Calculated properties

In experiments on MoIr (Pmma), the volume is 14.64 Å³/atom (diffraction). r2SCAN predicts that intermetallic MoIr in P4/mmm, no. 123 has a volume of 14.8 Å³/atom.
a learned potential (on structures that it relaxed and DFT didn't) predicts that Ba₂HfO₄ (barium hafnium oxide) in I4/mmm, no. 139 (ion: H, by: interstitial, directions: 1) has a migration barrier for interstitial H along the easiest path, by a learned potential of 0.70 eV.
r2SCAN predicts that WTaHf₃Si₃N (112̄2) in P6̄c2, no. 188 has a work function of 3.96 eV.
HSE06+D3 predicts that Ru5Os3PdPt in R-3m has a magnetic moment of 0.08 μB/atom.
r2SCAN predicts that Li3In4N4 in R3m has a magnetic moment of 0.00 μB/atom.
r2SCAN predicts that W₇ReSi₄ (tungsten rhenium silicide) in P4/mmm, no. 123 has a density of 15.07 g/cm³, an energy above competing phases of 28 meV/atom, a cohesive energy of 6.99 eV/atom and a states at Fermi level of 0.22 per eV per atom.
r2SCAN predicts that SrBaOTe in P4/nmm, no. 129 has a magnetic moment of 0.00 μB/atom.
HSE06 gives NaNbN₂ (sodium niobium nitride) in P2/c, no. 13 a theoretical least direct gap of 2.67 eV and a theoretical band gap with spin-orbit coupling of 2.24 eV.
LDA gives La2NiP in Cmcm a shear modulus of 29 GPa and a Young's modulus of 75 GPa.
r2SCAN gives Ni₅AlP (nickel aluminum phosphide) in P4/mmm, no. 123 a formation energy of -0.41 eV/atom.
HSE06 predicts that AgAuScInO4 in P21/m has a magnetic moment of 0.00 μB/atom.
HSE06 predicts that Cs₈NiPt₃As₈ (cesium nickel platinum arsenide) in C2/m, no. 12 has a formation energy of -0.59 eV/atom.
r2SCAN+rVV10 predicts that La₃GaN (lanthanum gallium nitride) in Pm3̄m, no. 221 has a theoretical band gap of 0.00 eV.
r2SCAN predicts that the (001) surface of SrBeF4 in P21/c has an ionization potential of 8.99 eV.
r2SCAN predicts that intermetallic Th₂Co₃Ga in P6₃/mmc, no. 194 has a theoretical band gap of 0.00 eV.
r2SCAN predicts that intermetallic ThNi in Cmcm, no. 63 (remark: the magnetic order is undecided) has a magnetic moment of 0.07 μB/atom.